{"formula": "Hg4 S2 Se1 Te1", "sg": "Cm, No. 8", "xc": "PBEsol", "volume per atom [Å3/atom]": 28.6}
{"formula": "orthorhombic PtSi", "sg": "Pnma", "xc": "PBEsol", "volume per atom [Å3/atom]": 14.9, "experiment": "volume 14.79 Å³/atom (diffraction)"}
{"formula": "Ge1 Hf2 O16 Si3 Zr2", "sg": "P-4m2, No. 115", "xc": "PBEsol", "volume per atom [Å3/atom]": 11.0}
{"formula": "LiZnP", "sg": "F-43m", "xc": "PBEsol", "volume per atom [Å3/atom]": 15.3, "experiment": "volume 16.08 Å³/atom (diffraction)"}
{"formula": "C1 V1 W1", "sg": "P3m1, No. 156", "xc": "PET-OMat-S (machine-learned potential)", "volume per atom [Å3/atom]": 11.8}
{"formula": "1T-CrTe2", "sg": "P-3m1, No. 164", "xc": "rev-vdW-DF2", "volume per atom [Å3/atom]": 25.2}
{"formula": "chalcopyrite CdSnP2", "xc": "PBE", "volume per atom [Å3/atom]": 26.2}
{"formula": "Pb3 Pt4 Sn1 Ti4", "sg": "P-43m, No. 215", "xc": "PBEsol", "volume per atom [Å3/atom]": 20.2}
{"formula": "rock-salt CdS", "sg": "Fm-3m", "xc": "PBE", "volume per atom [Å3/atom]": 20.8, "experiment": "CdS (F-43m): volume 24.81 Å³/atom (diffraction)"}
{"formula": "Mg3 Se4 Zn1", "sg": "Cm, No. 8", "xc": "r²SCAN", "volume per atom [Å3/atom]": 25.3}
{"formula": "S1 Se3 Te2 Zn6", "sg": "P1, No. 1", "xc": "PBEsol", "volume per atom [Å3/atom]": 21.3}
{"formula": "Mo1 Ta1 W1", "sg": "Cmmm, No. 65", "xc": "EAM (force field)", "volume per atom [Å3/atom]": 16.4}
{"formula": "Al1 Ga3 N4", "sg": "Pm-3m, No. 221", "xc": "LDA", "volume per atom [Å3/atom]": 8.9}
{"formula": "Si4 Ta1 Ti2 Zr1", "sg": "Pm, No. 6", "xc": "PBEsol", "volume per atom [Å3/atom]": 15.3}
{"formula": "Ge1 Si1", "sg": "C2/c, No. 15", "xc": "r²SCAN", "volume per atom [Å3/atom]": 19.6}
{"formula": "Pd2AuAgCu2Sn2", "sg": "Pm", "xc": "PBE", "volume per atom [Å3/atom]": 16.9}
{"formula": "Li6AsPO8", "sg": "Pm", "xc": "MACE-MPA-0+D3(BJ) (machine-learned potential)", "volume per atom [Å3/atom]": 10.1}
{"formula": "chalcopyrite MgSiN2", "sg": "I-42d, No. 122", "xc": "PET-MAD-S 1.6 (machine-learned potential)", "volume per atom [Å3/atom]": 10.6}
{"formula": "Cd1 Fe4 Ge1 O8", "sg": "F-43m, No. 216", "xc": "PBE", "volume per atom [Å3/atom]": 11.6}
{"formula": "WAu", "sg": "Pm-3m", "xc": "SevenNet-l3i5 (machine-learned potential)", "volume per atom [Å3/atom]": 17.0}
{"formula": "2H-TaS2", "xc": "PBE+D3(BJ)", "volume per atom [Å3/atom]": 18.9, "experiment": "volume 19.18 Å³/atom (diffraction)"}
{"formula": "omega-phase Ti", "xc": "PBEsol", "volume per atom [Å3/atom]": 16.6, "experiment": "Ti (P63/mmc): volume 17.66 Å³/atom (diffraction)"}
{"formula": "C1 N2 Nb5 Ta1", "sg": "Cm, No. 8", "xc": "PBE", "volume per atom [Å3/atom]": 13.7}
{"formula": "BiSbSe2Te", "sg": "P2/m", "xc": "PET-MAD-S 1.6+D3(BJ) (machine-learned potential)", "volume per atom [Å3/atom]": 29.7}